DFT results

| compound | space group | case | theory | remark | result | expt. |
|---|---|---|---|---|---|---|
| CuAuSrGe<sub>2</sub> | I-4m2 | (001)-plane biaxial strain: +1.5% | HSE12 | - | lowest ω<sub>opt</sub>(Γ) (< 0 if imaginary) 37.64 cm-1 | - |
| GaVF<sub>6</sub> | R-3 | (0001)-plane biaxial strain: +0.75% | r²SCAN | without LO-TO splitting | highest optical phonon frequency at Γ 652 cm-1 | - |
| NiMo | P4/nmm | - | HSE06 | without LO-TO splitting | highest optical phonon frequency at Γ 236 cm-1 | - |
| Ca2N2F | C2/c | +2% biaxial strain in the (001) plane | PBEsol | - | N(E) within ~0.2 eV of E<sub>F</sub> 0.273 states/eV per atom; strain-induced change in total energy 4.409 meV atom⁻¹; average in-plane normal stress (+ tensile, − compressive) 2.349 GPa | - |
| Ti3Mn2Fe | P4/mmm | - | PBEsol+SOC | - | N(E) within ~0.2 eV of E<sub>F</sub> 0.840 states/eV per atom; maximum spin magnetic moment on a single atom 0.717 μB; magnitude of the largest atomic orbital magnetic moment 0.011 μB | - |
| PbGeS<sub>2</sub> | R-3m | - | PBEsol | - | heat of formation -0.40 eV/atom | - |
| La3MoO6 | R-3 | - | PBEsol | not the ground state; doubtful: the gap is so narrow that the bands may be crossed or inverted | theoretical VBM–CBM gap 0.05 eV | - |
| barium orthosilicate (Ba<sub>2</sub>SiO<sub>4</sub>) | I4/mmm | - | rigid-ion Morse (force field) | - | V/N 14.2 Å³ per atom | Ba2SiO4 (Pnma): volume 15.84 Å³/atom (diffraction) |
| CsH<sub>2</sub>I | Pmmn | - | optB88-vdW | - | theoretical VBM–CBM gap 4.36 eV | - |
| Sn<sub>6</sub>Si<sub>3</sub>Ge | R3m | P = 4.5 GPa | r²SCAN | - | relative volume change -6.634 % | - |
| Nb<sub>2</sub>VZr | Imm2 | - | PBEsol | - | N(E) within ~0.4 eV of E<sub>F</sub> 1.611 states/eV per atom; spin polarisation of the electronic states near the Fermi level -5.91 %; maximum spin magnetic moment on a single atom 0.855 μB; energy relative to the composition-weighted average of VNb and ZrNb in their Fd-3m forms 54 meV atom⁻¹ | - |
| InLuSe<sub>2</sub> | Cm | - | LDA | doubtful: it includes the strain energy of another functional's geometry | heat of formation -1.19 eV/atom | - |
| Al<sub>3</sub>BN<sub>2</sub>P<sub>2</sub> | P3m1 | - | PBEsol | without LO-TO splitting | highest optical phonon frequency at Γ 865 cm-1 | - |
| In<sub>3</sub>Ag | P4/mmm | - | PBEsol+D3(BJ) | doubtful | N(E) within ~0.2 eV of E<sub>F</sub> 0.349 states/eV per atom | - |
| Al<sub>3</sub>NiLa | I4mm | - | PET-OMat-S (machine-learned potential) | - | polycrystalline shear modulus in the Voigt-Reuss-Hill approximation 43.99 GPa; isotropic Young's modulus in the Voigt–Reuss–Hill (VRH) scheme 111.9 GPa; second-order elastic constant C<sub>11</sub> 138.9 GPa; second-order elastic constant C<sub>12</sub> 36.41 GPa; second-order elastic constant C<sub>13</sub> 65.24 GPa; second-order elastic constant C<sub>33</sub> 127.6 GPa | - |
| Ti4N3 | Cmmm | -2.25% uniaxial strain along [010] | r²SCAN | - | V/N 10.6 Å³ per atom | - |
| NiZnRuTa | Pmmm | - | HSE06 | - | N(E) within ~0.2 eV of E<sub>F</sub> 0.427 states/eV per atom; ⟨v<sub>F</sub>⟩ 4.063 10⁵ m/s | - |
| In₂GaAlP₄ | Cm, No. 8 | - | B1WC | - | theoretical VBM–CBM gap 1.94 eV | Al0.25Ga0.25In0.5P (alloy, F-43m): band gap 2.25 eV (disordered alloy, at direct-indirect crossover composition) |
| CuCo<sub>2</sub>Ti<sub>3</sub> | P4/mmm | (001)-plane biaxial strain: +1.5% | PBEsol | - | N(E) within ~0.2 eV of E<sub>F</sub> 1.118 states/eV per atom; spin polarisation of the electronic states near the Fermi level -0.26 %; maximum spin magnetic moment on a single atom 0.241 μB; strain-induced change in total energy 2.853 meV atom⁻¹; average in-plane normal stress (+ tensile, − compressive) 2.383 GPa | - |
| Al<sub>2</sub>Sr<sub>2</sub>O<sub>5</sub> | C2/m | - | PBEsol | - | V/N 12.7 Å³ per atom | - |
| Zn<sub>4</sub>Ti<sub>3</sub>Zr | P4mm | - | TM | doubtful: it includes the strain energy of another functional's geometry | heat of formation -0.16 eV/atom | - |
| IrLaAsO | P4/nmm | - | MACE-MPA-0 (machine-learned potential) | - | lowest ω<sub>opt</sub>(Γ) (< 0 if imaginary) 53.45 cm-1 | - |
| CuNiLa<sub>2</sub>Ge<sub>2</sub> | P-6m2 | - | r²SCAN | - | resistivity ρ at 300 K 35.8 μΩ cm | - |
| L12 CdPt<sub>3</sub> | - | - | GAM | - | lowest ω<sub>opt</sub>(Γ) (< 0 if imaginary) 122.1 cm-1 | - |
| Sn<sub>7</sub>Ge | Cm | P = 2 GPa | PET-OMat-S (machine-learned potential) | - | V/N 33.4 Å³ per atom | - |
| NiMn<sub>2</sub>Cr | P4/mmm | - | PET-OMat-S (machine-learned potential) | without LO-TO splitting | highest optical phonon frequency at Γ 256 cm-1 | - |
| Cd<sub>4</sub>N<sub>2</sub>BrI | R-3m | - | LDA | - | V/N 18.8 Å³ per atom | - |
| AgZrHf | P4/nmm | - | BLYP | - | V/N 21.8 Å³ per atom | - |
| Ga<sub>2</sub>IClBr<sub>4</sub> | P1 | - | rVV10 | - | lowest ω<sub>opt</sub>(Γ) (< 0 if imaginary) 51.23 cm-1 | - |
| W6PbGe2P3 | Cmm2 | - | PET-OMAD-S (machine-learned potential) | - | polycrystalline shear modulus in the Voigt-Reuss-Hill approximation 108.5 GPa; isotropic Young's modulus in the Voigt–Reuss–Hill (VRH) scheme 264.7 GPa; ω<sub>max</sub>(Γ) of the simulation cell 391.5 cm-1; energy relative to the composition-weighted average of W<sub>2</sub>GeP and W<sub>2</sub>PbP in their P4mm forms 85.70 meV atom⁻¹; Hill-averaged Poisson ratio 0.220; speed of sound (longitudinal, polycrystalline) 4.704 km s⁻¹ | - |
| Rh<sub>2</sub>SrGeP | I4mm | - | PET-OMAD-S (machine-learned potential) | - | polycrystalline shear modulus in the Voigt-Reuss-Hill approximation 48.52 GPa; isotropic Young's modulus in the Voigt–Reuss–Hill (VRH) scheme 119.1 GPa; second-order elastic constant C<sub>11</sub> 189.6 GPa; second-order elastic constant C<sub>12</sub> 80.05 GPa; second-order elastic constant C<sub>13</sub> 54.36 GPa; second-order elastic constant C<sub>33</sub> 55.52 GPa | - |
| NaCl-type radium sulfide | - | - | r²SCAN | - | average high-frequency dielectric constant 4.267; n<sub>avg</sub> (long-wavelength limit, mean over directions) 2.066; birefringence Δn (n<sub>e</sub> − n<sub>o</sub>) 0.000 | - |